DFT results

compound; space group; method; average volume per atom [Å³ per atom]; measured
AgSbF6; R-3; r2SCAN+rVV10; 12.8; AgSbF6 (Ia-3): volume = 14.70 Å³/atom (diffraction)
MoN (molybdenum mononitride); #194; DFT-PBEsol; 12.4; MoN (P63mc): volume = 10.01 Å³/atom (diffraction)
CaO3V; #15; r2SCAN+U; 10.8; -
Fe5Ge3Ru4; #139; DFT (r2SCAN); 12.8; -